According to PBEsol, oxygen on the nitrogen site (ON) (site 7 of 7) in yttrium scandium indium nitride (YSc$_{3}$In$_{3}$N$_{7}$) (R3m, rhombohedral) (4.76% O) (remark: doubtful: the moment doesn't fit the electron count, so bands are partly filled on this k-mesh) has a computed largest E$_{g}$ near the Fermi energy of 0.715 eV and a computed electronic gap between occupied and empty levels of 0.000 eV.
At the LDA level, GePb$_{5}$Se$_{6}$Sn$_{2}$Te$_{2}$ (Cm, monoclinic) (remark: doubtful: it includes the strain energy of another functional's geometry) shows a formation energy referenced to the Pm phases of SnGe$_{3}$TeSe$_{3}$ and SnPb$_{3}$TeSe$_{3}$ of 26.79 meV atom⁻¹.
At the PBE level, Ba2LaTaO6 (C2/m) shows a computed direct gap E$_{g}$,dir of 3.630 eV.
At the PBE level, a neutral N vacancy (next to 3 Si and 1 Zn) in ZnSiN2 (P3m1) (36-atom cell, from the pure elements) shows a defect formation energy of 4.4 eV.
At the PBEsol level, cesium tin chloride (Cs$_{2}$SnCl$_{6}$) (Fm$\bar{3}$m, cubic) shows a volume per atom of 31 Å³ per atom. Measurements on Cs2SnCl6 (Fm-3m) find a volume of 30.78 Å³/atom (diffraction).
At the PBEsol level, zirconium on the tantalum site (ZrTa) in tantalum niobium oxide (TaNbO$_{5}$) (Pm, monoclinic) (1 in 4) shows a lattice parameter a of 3.862 angstrom, a lattice constant b of 3.868 angstrom, a c-axis length of 6.867 angstrom, a mean dopant–neighbour distance over the 6 closest atoms of 2.078 angstrom and a volume change per atom of 1.420 %.
At the PBEsol level, a (11$\bar{2}$0)-oriented AsIn$_{3}$NP surface (P3m1, trigonal) (8.0 Å film) shows a computed direct gap E$_{g}$,dir of 0.644 eV.
According to PBEsol, lithium titanium oxide (LiTi$_{2}$O$_{4}$) (Imm2, orthorhombic) has an electronic density of states near the Fermi level (within about 0.2 eV) of 0.209 states/eV per atom.
At the r²SCAN level, a (11$\bar{2}$0)-oriented AsGaInN surface (R3m, rhombohedral) (3.8 Å film) shows a γ$_{surf}$ of 0.6 J/m2.
At the HSE03 level, a (11$\bar{2}$0)-oriented ordered AlP$_{0.6}$As$_{0.4}$ surface (R3m, rhombohedral) (5.9 Å film) shows a computed E$_{g}$ of 0.8 eV.
According to PBEsol, HfZrV2S8 (P1) has a maximum spin magnetic moment on a single atom of 1.107 Bohr magnetons and a formation energy referenced to the Pc phases of HfVS$_{4}$ and ZrVS$_{4}$ of 0.207 meV atom⁻¹.
At the HSE06@PBE level, arsenic on the oxygen site (AsO) in α-Ga$_{2}$O$_{3}$ (8.33% As) (remark: doubtful) shows a computed largest E$_{g}$ near the Fermi energy of 0.934 eV. Experimentally, undoped Ga2O3 (α, corundum, R-3c) has a band gap of 5.1 eV.
According to r2SCAN+SOC, iridium silver silicide (IrAgSi$_{2}$) (Pmn2$_{1}$, orthorhombic) has an electronic density of states near the Fermi level (within about 0.4 eV) of 0.333 states/eV per atom.
According to SevenNet-l3i5 (machine-learned potential), a (100)-oriented ordered Hf$_{0.5}$Ti$_{0.5}$O$_{2}$ surface (I$\bar{4}$m2, tetragonal) (9.7 Å film) has a γ$_{surf}$ of 0.8 J/m2.
According to HSE06@PBE, the (001) surface of InSe (Pnnm) (8.3 Å film) has an ionization potential of 5.7 eV.
According to PBE+D3(BJ), ReSSe (R3m, rhombohedral) has a volume per atom of 18 Å³ per atom.
According to r²SCAN, a (100)-oriented ordered Al$_{0.2}$Sc$_{0.8}$N surface (I4/m, tetragonal) (13.9 Å film) has an ionization potential of 3.8 eV.
According to rev-vdW-DF2, a neutral chlorine-site vacancy (VCl) in Cl$_{4}$NRe (I4, tetragonal) (24-atom cell, from the pure elements) has a defect formation energy of 1.6 eV.
According to r2SCAN+rVV10, the (010) surface of titanium iridium silicide (TiIrSi$_{2}$) (Pmc2$_{1}$, orthorhombic) (4.7 Å film) has a computed E$_{g}$ of 0.0 eV.
According to r²SCAN, a (110)-oriented intermetallic Co$_{2}$Cu$_{2}$Al surface (Imm2, orthorhombic) (6.2 Å film) has an electronic density of states near the Fermi level (within about 0.2 eV) of 0.562 states/eV per atom, a degree of spin polarisation around E$_{F}$ of -46.93 % and a maximum spin magnetic moment on a single atom of 1.885 Bohr magnetons.
According to rSCAN, a neutral silicon-on-germanium antisite defect (SiGe) in Ge$_{2}$N$_{4}$Si (I$\bar{4}$2d, tetragonal) (28-atom cell, from the pure elements) (remark: doubtful: it includes the strain energy of another functional's geometry) has a defect formation energy of -2.4 eV.
At the Stillinger-Weber (force field) level, a sheet of W2MoTe2SSe3 shows a mixing energy relative to isostructural W$_{2}$MoS$_{3}$Se$_{3}$ and W$_{2}$MoTe$_{3}$Se$_{3}$ sheets of 5.568 meV atom⁻¹.
According to r²SCAN, the (11-20) surface of wurtzite InP (P63mc) (4.2 Å film) has an average nearest-neighbor distance of 2.484 angstrom, a film thickness measured between the outermost atomic centers of 2.489 angstrom and a shortest nearest-neighbor distance of 2.484 angstrom.
At the PBEsol level, nitrogen on the oxygen site (NO) in rutile O$_{2}$W (12.5% N) shows an electronic density of states near the Fermi level (within about 0.4 eV) of 0.338 states/eV per atom.
According to PET-OMat-S (machine-learned potential), the (010) surface of indium gallium aluminum arsenide (InGaAlAs$_{3}$) (Imm2, orthorhombic) (6.2 Å film) has a γ$_{surf}$ of 0.6 J/m2.
According to r²SCAN, lithium on the zinc site (LiZn) in magnesium zinc oxide (Mg$_{2}$ZnO$_{3}$) (P$\bar{3}$m1, trigonal) (1 in 9) has a lattice parameter a of 2.983 angstrom, a c-axis length of 7.305 angstrom, a mean dopant–neighbour distance over the 6 closest atoms of 2.160 angstrom and a volume change per atom of -0.554 %.
According to PBE, the (001) surface of titanium tantalum silicide (TiTa$_{2}$Si$_{6}$) (C222, orthorhombic) (13.2 Å film) has a γ$_{surf}$ of 2.4 J/m2.
At the r²SCAN level, barium on the lutetium site (BaLu) in lutetium fluoride (LuF$_{3}$) (P$\bar{3}$m1, trigonal) (1 in 9) (remark: doubtful) shows a net spin magnetic moment per cell of 1 Bohr magnetons and a maximum spin magnetic moment on a single atom of 0.115 Bohr magnetons.
According to PBE, vanadium on the titanium site in barium titanium tin oxide (Ba$_{2}$TiSnO$_{6}$) (Pmm2, orthorhombic) (1 in 4) has a net spin magnetic moment per cell of 1 Bohr magnetons and a maximum spin magnetic moment on a single atom of 0.666 Bohr magnetons.
According to PBEsol, GeSiSn (P$\bar{3}$m1, trigonal) has a lattice parameter a of 4.151 angstrom and a c-axis length of 10.22 angstrom.
According to PBE, the (100) surface of TaWN2 (Imm2) (7.3 Å film) has a γ$_{surf}$ of 2.3 J/m2.
At the PET-OMAD-S (machine-learned potential) level, Se$_{4}$Y$_{2}$Zn spinel shows a polycrystalline longitudinal sound velocity of 4.118 km s⁻¹, a v$_{t}$ (polycrystal) of 2.082 km s⁻¹ and a Θ$_{D}$ (elastic) of 234.3 K.